DFT results

MgVI4 (magnesium vanadium iodide) (P2/m, no. 10) was studied in GW (G0W0 from r2SCAN), where its computed band gap equals 2.99 eV.

Within vdW-DF3-opt1, Ta3In intermetallic (P4/mmm, no. 123) is found to have a volume of 18.5 Å³/atom.

Within DFT-HSE06, B3 BeTe (uniaxially strained by +0.75% along [001]) is found to have a computed smallest direct gap of 4.477 eV. As measured, unstrained BeTe (F-43m) has a smallest direct gap of 4.2 eV.

AgCuAl2O4 (silver copper aluminum oxide) (P-6m2, no. 187) ((0001)-plane biaxial strain: +1%, cell clamped out of plane) was studied in DFT-r2SCAN, where its energy relative to the unstrained cell equals 2.334 meV/atom and its mean in-plane stress, positive in tension equals 3.901 GPa.

Within vdW-DF-cx, CdAl2SeTe3 (P1) is found to have an electron effective mass of 0.17 m_e.

Within r2SCAN+rVV10, ordered Si2.5Ge0.5P4 (R-3m, no. 166) is found to have a formation energy of 0.04 eV/atom.

Within HISS, NbWRu6Si4 (niobium tungsten ruthenium silicide) (I4/mmm, no. 139) (uniaxially strained by +0.5% along [001]) is found to have a volume of 12.9 Å³/atom.

BeK2RbCsAs2 (R3m, no. 160) was studied in BLYP, where its computed band gap equals 0.77 eV.

Within MS-PBEl, Y2AgGe (yttrium silver germanide) (Amm2, no. 38) (constrained to the Y2AgSi lattice) is found to have a computed band gap of 0.00 eV.

LiSiNO (Pmmn, no. 59) was studied in DFT-r2SCAN, where its density equals 3.595 g/cm³, its mean distance to the nearest neighbour equals 1.859 Å, its lattice constant a equals 2.705 Å, its lattice constant b equals 3.826 Å, its lattice constant c equals 5.805 Å and its mean distance from the Si site to its 6 nearest neighbours equals 1.866 Å.

Within HSEsol, IrCuAl2 (P4/mmm) is found to have a computed band gap of 0.00 eV.

Within DFT-PBEsol, Y3PdCu2 intermetallic (P4/mmm, no. 123) is found to have an elastic constant C33 of 127.4 GPa, an elastic constant C44 of 37.89 GPa, a Drude plasma energy (mean over directions) of 4.807 eV, a Drude plasma energy (in the basal plane) of 5.102 eV, a Drude plasma energy (along c) of 4.155 eV and a resistivity times mean free path, ρλ (mean over directions) of 11.01 10⁻¹⁶ Ω m².

Within rVV10, HfZrTiS6 (hafnium zirconium titanium sulfide) (P3m1, no. 156) (uniaxially strained by -0.75% along [11-20]) is found to have an energy relative to the unstrained cell of 0.493 meV/atom and a uniaxial stress, positive in tension of -0.968 GPa.

ScRhNiCu (F-43m) was studied in HISS, where its volume equals 13.8 Å³/atom.

Within PET-OMat-S (machine-learned potential), Ba3Mg2As4 (barium magnesium arsenide) (C2/m, no. 12) is found to have a formation energy of -0.98 eV/atom.

Within DFT-PBEsol, L12 TaRh3 (Pm-3m) (-2.4% uniaxial strain along [110]) is found to have a volume of 14.0 Å³/atom. When unstrained TaRh3 (Pm-3m) is measured, the volume is 14.38 Å³/atom (diffraction).

Sc2ZrS4 (scandium zirconium sulfide) (Cmmm, no. 65) was studied in DFT-HSE06, where its density of states within about 0.2 eV of the Fermi level equals 0.338 states/eV per atom, its shear modulus (Hill average) equals 54.89 GPa, its Young's modulus (Hill average) equals 134.2 GPa, its Poisson's ratio (Hill average) equals 0.223, its longitudinal speed of sound in a polycrystal equals 6.407 km/s and its transverse speed of sound in a polycrystal equals 3.827 km/s.

Within PET-OMAD-S (machine-learned potential), wolframite-type MgWO4 (P2/c) (+2% biaxial strain in the (001) plane) is found to have a lowest optical phonon at the zone centre (negative if imaginary) of 90.68 cm⁻¹.

Within DFT-r2SCAN, La4N2S3 (C2/c, no. 15) (ε = +3% along [010], all other strain components zero) is found to have a computed smallest direct gap of 2.109 eV.

Within DFT-r2SCAN, Mg4NiCu intermetallic (I422, no. 97) is found to have a lowest optical phonon at the zone centre (negative if imaginary) of 100.0 cm⁻¹.

Within mBJ, HgZn2S3 (R3m) is found to have a hole mass (harmonic mean over directions) of 0.674 m_e.

WGe2 (I4/mmm) (-1% uniaxial strain along [110]) was studied in DFT-r2SCAN, where its volume equals 14.9 Å³/atom.

Within PET-OMAD-S (machine-learned potential), CaAgBi intermetallic (F-43m, no. 216) is found to have a volume of 26.9 Å³/atom.

Within DFT-r2SCAN, Zn2Pb2STe2Se (Pm, no. 6) is found to have a formation energy of -0.52 eV/atom.